{"formula": "Fe4Pt3Pd", "sg": "Pmmm", "xc": "r²SCAN+rVV10", "D(E) averaged from about 0.2 eV below to about 0.2 eV above EF [states/eV per atom]": 0.619, "spin polarisation in the vicinity of the Fermi level [%]": -55.49, "maximum atom-resolved spin moment [μ_B]": 3.248}
{"formula": "Mo3S4", "sg": "R-3", "xc": "SOGGA", "volume [Å³ per atom]": 18, "experiment": "volume = 18.99 Å³/atom (diffraction)"}
{"formula": "Ti₃Sn", "sg": "Pm3̄m", "case": "-1.6% (001) biaxial strain", "xc": "DFT-LDA", "Fermi-surface average of vF [10⁵ m/s]": 1.989, "energy relative to the unstrained structure [meV atom⁻¹]": 0.802, "⟨σ∥⟩ (tension positive) [GPa]": -0.567}
{"formula": "Ag2MnTeO6", "sg": "R3", "xc": "LAK", "remark": "doubtful: it includes the strain energy of another functional's geometry", "formation energy from the elements [eV per atom]": -1.3}